Simulation summary

When the (001) face of brookite TiO2 (space group Pbca) (outermost layer O, subsurface O and Ti, from the bulk band edges) is calculated with DFT-HSE06, the VBM depth below vacuum is 8.3 eV. Experimentally, TiO2 (P42/mnm) has an ionisation energy of 7.36 eV (single crystal, (001) face, photoelectron spectroscopy).
We ran r2SCAN+rVV10 with HSE06 band edges on a Be_B center in CaB5O8(OH)·H2O (space group P2_1/c) (atomic position 4e: 0.09, 0.15, 0.55) (remark: further charges may be stable) and found that its number of unpaired electrons in the 0 charge state is 1 and its number of unpaired electrons in the -1 charge state is 0.00.
When a Ba_Rb center in RbNa2BO3 (space group Pmmn) is calculated with r2SCAN with HSE06 band edges (remark: further charges may be stable), the number of unpaired electrons in the +1 charge state is 0.00 and the number of unpaired electrons in the 0 charge state is 1.
We ran r2SCAN+rVV10 on the Y–Zn antisite pair in spinel Y2ZnSe4 (charge: 0) and found that its energy required to interchange two atoms on nearby lattice sites is 1.50 eV.
We ran r2SCAN with HSE06 band edges on a F_Se center in Ba2B4Se13 (space group P2_1/c) (atomic position 4e: 0.46, 0.23, 0.94) and found that its number of unpaired electrons in the +1 charge state is 0.00, its number of unpaired electrons in the 0 charge state is 1 and its number of unpaired electrons in the -1 charge state is 0.00.
We ran r2SCAN+rVV10 on the (33-1) face of Mg2CdTe3 (space group Cc) (outermost layer Mg2CdTe3, subsurface Mg2CdTe3) and found that its average surface energy is 0.44 J/m^2 and its mean surface stress (fxx + fyy)/2 (tension positive) is 0.2 N/m.
When Cu_i–N_O in monoclinic HfO2 is calculated with DFT-HSE06 (remark: the host may rearrange around N_O–Cu_i(-2)), the binding energy Eb (positive if bound) for Fermi energy at the conduction band edge is 0.11 eV.
When the (10-10) face of Tb6FeSb2 (space group P-62m) (outermost layer Tb, subsurface Sb) is calculated with r2SCAN+rVV10, the shift of the outer Tb atoms toward the vacuum, relative to the slab midplane is -0.19 Å.
We ran DFT-HSE06 on Sc_Al–Sc_Al in 2H-AlN (remark: shallow levels aren't counted) and found that its most positive stable charge state is 0 e and its lowest stable charge state q_min is -1 e.
When the (001) face of DyRu2SiC (space group Cmcm) (outermost layer half a plane of DySi, subsurface Ru) is calculated with DFT-r2SCAN, the shift of the outer Dy atoms toward the vacuum, relative to the slab midplane is -0.29 Å and the shift of the outer Si atoms toward the vacuum, relative to the slab midplane is -0.27 Å.
We ran DFT-r2SCAN on the (103) face of Ba2Mn2OSe2F2 (space group I4/mmm) (outermost layer MnO, subsurface Se, from the bulk band edges) and found that its VBM depth below vacuum is 3.8 eV.
We ran r2SCAN with HSE06 band edges on a V_O center in γ-Ca2SiO4 (on the 8d position, fractional coordinates 0.16, 0.56, 0.3) (remark: further charges may be stable) and found that its number of unpaired electrons in the +2 charge state is 0.00, its number of unpaired electrons in the +1 charge state is 1 and its number of unpaired electrons in the 0 charge state is 0.00.